DFT results

Compound	Space group	Case	lab value	Method	Remark	Mean atomic volume [Å³ per atom]
Mg₂Sc₂Au₃Zn	P-4m2	-	-	LDA	-	17
Ga₂O₃	R-3	at 9 GPa	Ga2O3 (C2/m) at ambient pressure: volume = 10.44 Å³/atom (273 K, diffraction)	r²SCAN	-	10
Li₂CdSiSeTe₃	Cm	-	-	SevenNet-l3i5 (machine-learned potential)	-	29
Hf₂Au₃Cu	P4mm	-	-	GGA-PBEsol	-	17
HfMoS₃Te	P3m1	at 0.5 GPa	-	LDA	-	20
HfPt2Se3Te3	P3m1	-	-	r²SCAN+D3(BJ)	-	25
MgSc₂SeS₂Te	P1	-	-	SevenNet-0 (machine-learned potential)	-	30
VCuAu₂	I-4m2	-	-	AM05	not the ground state	15